Computed values

When Ba2CuO3 (Immm) is calculated with HSE03, the density of states within about 0.2 eV of the Fermi level is 0.096 states/eV per atom.
We ran HSE12s on BiAsSe2Te (P21/m) (under 3 GPa pressure) and found that its calculated smallest direct gap is 0.525 eV.
When Li2InAlSe2S2 (C2) is calculated with vdW-DF2, the formation energy is -1.28 eV per atom.
We ran PET-OMAD-S (machine-learned potential) on CaF2 (P42/mnm) and found that its volume is 15.7 Å³ per atom. In the lab, CaF2 (Fm-3m) shows a volume of 13.59 Å³/atom (298 K, diffraction).
When CaCo2Si2 (I4/mmm) (with the lattice vectors of CaAg2Si2) is calculated with PBEsol+SOC, the density of states within about 0.2 eV of the Fermi level is 0.632 states/eV per atom, the largest spin moment on one atom is 0.605 μB and the largest orbital moment on one atom, in size is 0.027 μB.
We ran PBEsol on Ti3Ga (Pm-3n) and found that its Poisson's ratio (Hill average) is 0.271, its longitudinal speed of sound in a polycrystal is 6.208 km/s, its transverse speed of sound in a polycrystal is 3.480 km/s and its elastic Debye temperature is 461.1 K. In experiments on Ti3Ga (P63/mmc), the Debye temperature is 430 K (polycrystal, calorimetric, specific heat).
When delta′-NbN (under uniaxial strain of +1.5% in the [1-100] direction, other dimensions fixed) is calculated with TPSS, the density of states within about 0.2 eV of the Fermi level is 0.207 states/eV per atom and the mean Fermi velocity is 4.410 10⁵ m/s.
When InAl2As3 (Imm2) (under 2 GPa pressure) is calculated with rMGGAC (remark: doubtful: the run may have ended in a false, metastable or unconverged electronic or spin state), the calculated smallest direct gap is 2.120 eV.
When RbVF6 (R-3m) is calculated with HSE06, the calculated smallest direct gap is 5.160 eV and the hole mass (harmonic mean over directions) is 4.727 m_e.
When LiO8 (C2) (-2.4% biaxial strain in the (001) plane) is calculated with PBEsol, the density of states within about 0.2 eV of the Fermi level is 0.243 states/eV per atom, the energy relative to the unstrained cell is 3.528 meV/atom and the mean in-plane stress, positive in tension is -2.556 GPa.
We ran PBEsol on Cd4SSe2Te (R3m) and found that its volume is 28.6 Å³ per atom.
When stannite Ag2CdSnS4 is calculated with r2SCAN, the volume is 24.6 Å³ per atom.
When MgCd2Zn2Te5 (R3m) is calculated with LDA, the volume is 30.9 Å³ per atom.
When SrSnZnSb2 (Cmc21) is calculated with r2SCAN (remark: doubtful: it relaxed to a cell whose proportions differ from the given one's by over 8%), the bulk modulus is 36 GPa.
When B2PAs (P-4m2) is calculated with TASK, the calculated band gap is 1.38 eV.
We ran PBEsol+U on CuCd2GaSe4 (I-4) (-3.6% biaxial strain in the (110) plane, other dimensions held) and found that its calculated smallest direct gap is 0.556 eV.